DFT results

(C<sub>2</sub>H<sub>6</sub>O)<sub>2</sub>(Br<sub>2</sub>) (No. 12) was studied in r2SCAN+D4, where its density ρ equals 1.82 g/cm³ and its E<sub>hull</sub> (compound itself excluded from the hull) equals 221 meV atom⁻¹.
Measurements on K2CrCl4 (phase not stated) find a formation enthalpy of -303.6 kcal/mol, or -1.881 eV/atom. Within DFT-r2SCAN, K<sub>2</sub>CrCl<sub>4</sub> (potassium tetrachlorochromate(II)) (No. 64) is found to have a formation energy of -1.91 eV/atom.
Within r2SCAN+rVV10, TaSCl<sub>3</sub> (No. 2) is found to have a calculated E<sub>gap</sub> of 2.17 eV.
La<sub>3</sub>Mg (No. 221) was studied in DFT-PBE, where its net spin moment equals 0.00 μB per atom.
NaSnSb (No. 186) was studied in DFT-PBE, where its formation energy equals -0.25 eV/atom.
Li<sub>4</sub>NbS<sub>2</sub>Cl<sub>3</sub> (No. 194) was studied in r2SCAN+rVV10, where its average volume per atom equals 15.8 Å³/atom.
When Co0.5Ni0.5 (alloy, Fm-3m) is measured, the saturation moment per atom is 1.14 μB. When CoNi (alloy, Fm-3m) is measured, the ordered moment is 1.8 μB (for Co, neutron diffuse scattering). Within DFT-r2SCAN, L10 CoNi (P4/mmm) is found to have a largest local moment of 2.00 Bohr magnetons, a magnetisation μ<sub>0M</sub> of 1.41 T, an abs(P(E<sub>F</sub>)) of 57 % and a magnetic energy difference ΔE = E<sub>other</sub> − E<sub>FM</sub> (lowest-energy other order) of 121 meV per magnetic atom.
SrPdBi (F-43m) was studied in r2SCAN+rVV10, where its calculated E<sub>gap</sub> equals 0.00 eV.
Within DFT-r2SCAN, Rb<sub>3</sub>AuPb<sub>4</sub> (No. 59) is found to have an average volume per atom of 41.5 Å³/atom.
Within DFT-PBE, Na<sub>3</sub>TaS<sub>4</sub> (sodium tetrathiotantalate) (No. 217) is found to have a calculated E<sub>gap</sub> of 2.22 eV.
Within r2SCAN+rVV10, LaCuZnAs2 (P3m1) is found to have a formation energy of -0.84 eV/atom.
Measurements on CuAlS2 (I-42d) find a volume of 18.57 Å³/atom (diffraction). chalcopyrite CuAlS2 (I-42d) was studied in r2SCANh, where its average volume per atom equals 18.4 Å³/atom.
Fe4NiP (Cmmm) was studied in DFT-r2SCAN, where its average volume per atom equals 11.3 Å³/atom.
Gd2OsB6 (Pbam) was studied in DFT-r2SCAN, where its formation energy equals -0.64 eV/atom.
CsCr<sub>2</sub>F<sub>6</sub> (No. 74) was studied in DFT-r2SCAN, where its net spin moment equals 0.78 μB per atom.
MgCd4O5 (I-4) was studied in r2SCANh, where its net spin moment equals 0.00 μB per atom.
Within DFT-r2SCAN, ordered Cs<sub>1.5</sub>Li<sub>1.5</sub>As (No. 166) is found to have a net spin moment of 0.00 μB per atom.
α-LiErO<sub>2</sub> was studied in DFT-PBE, where its bulk modulus K equals 107 GPa.
SrPt2Zn2 (I4/mmm) (no spin) was studied in DFT-r2SCAN, where its formation energy equals -0.75 eV/atom.
Na<sub>2</sub>TiF<sub>6</sub> (sodium fluorotitanate) (No. 70) was studied in DFT-r2SCAN, where its formation energy equals -3.43 eV/atom.
As measured, Li5IO6 (phase not stated) has a formation enthalpy of -2044 kJ/mol (298 K). Within DFT-r2SCAN, Li<sub>5</sub>IO<sub>6</sub> (No. 12) is found to have a formation energy of -1.69 eV/atom.
Within DFT-PBE, Ba<sub>2</sub>SrAu<sub>2</sub>Pb (No. 164) is found to have an average volume per atom of 33.9 Å³/atom.
BiMnF<sub>8</sub> (No. 5) was studied in r2SCAN+U+rVV10, where its net spin moment equals 0.00 μB per atom.
Within DFT-PBE, AcN (Fm-3m) is found to have an average volume per atom of 21.3 Å³/atom.
Th(SeO3)2 (C2/m) was studied in r2SCAN+rVV10, where its density ρ equals 4.60 g/cm³, its E<sub>hull</sub> (compound itself excluded from the hull) equals 91 meV atom⁻¹ and its cohesive energy equals 5.13 eV/atom.
Within DFT-r2SCAN, W<sub>3</sub>NiB<sub>3</sub>H (No. 63) is found to have an average volume per atom of 9.3 Å³/atom.
AlNbO<sub>4</sub> (aluminium niobate) (No. 36) was studied in r2SCAN+rVV10, where its average volume per atom equals 11.7 Å³/atom.
Lu2HfO4S (Amm2) was studied in DFT-r2SCAN, where its density ρ equals 9.42 g/cm³ and its cohesive energy equals 7.22 eV/atom.
Within DFT-r2SCAN, CaCo<sub>2</sub>NiB<sub>2</sub> (No. 65) (non-spin-polarized) is found to have a density ρ of 6.18 g/cm³, a cohesive energy of 5.02 eV/atom and an electronic density of states at the Fermi level N(E<sub>F</sub>) of 0.59 per eV per atom.
Within DFT-r2SCAN, BeFeN2 (Pna21) is found to have a density ρ of 4.37 g/cm³, an E<sub>hull</sub> (compound itself excluded from the hull) of 215 meV atom⁻¹, a cohesive energy of 4.87 eV/atom and an electronic density of states at the Fermi level N(E<sub>F</sub>) of 0.32 per eV per atom.
Within r2SCAN+U+rVV10, GaWCl8 (Cmcm) (remark: the magnetic order is undecided) is found to have a largest local moment of 0.60 Bohr magnetons, a magnetisation μ<sub>0M</sub> of 0.04 T and a magnetic energy difference ΔE = E<sub>other</sub> − E<sub>FM</sub> (lowest-energy other order) of 0.0 meV per magnetic atom.
Within DD-r2SCANH with spin-orbit coupling, Rb<sub>2</sub>YBrF<sub>4</sub> (No. 123) is found to have a calculated E<sub>gap</sub> of 7.70 eV.